{"compound": "monoclinic CrNb11N6", "space_group": "Cm, no. 8", "method": "r²SCAN", "atomic volume [A^3/atom]": 13.2}
{"compound": "triclinic Ga2TaO5", "space_group": "P-1, no. 2", "method": "r²SCAN", "atomic volume [A^3/atom]": 11.7}
{"compound": "bixbyite-type Bi2O3", "method": "r2SCAN+rVV10", "atomic volume [A^3/atom]": 17.0, "expt.": "Bi2O3 (P-421c): volume = 16.91 Å³/atom (diffraction)"}
{"compound": "Sn4WSiO9", "space_group": "I-4", "method": "r²SCAN", "atomic volume [A^3/atom]": 20.0}
{"compound": "orthorhombic Y3Hf3N7", "space_group": "Cmcm, no. 63", "method": "r2SCAN+rVV10", "atomic volume [A^3/atom]": 13.1}
{"compound": "triclinic W6Mn23", "space_group": "P1, no. 1", "method": "r²SCAN", "atomic volume [A^3/atom]": 13.6}
{"compound": "triclinic SrCaMoO5", "space_group": "P-1, no. 2", "method": "r²SCAN", "atomic volume [A^3/atom]": 14.0}
{"compound": "monoclinic RhNbF8", "space_group": "C2/c, no. 15", "method": "r2SCAN+rVV10", "atomic volume [A^3/atom]": 11.3}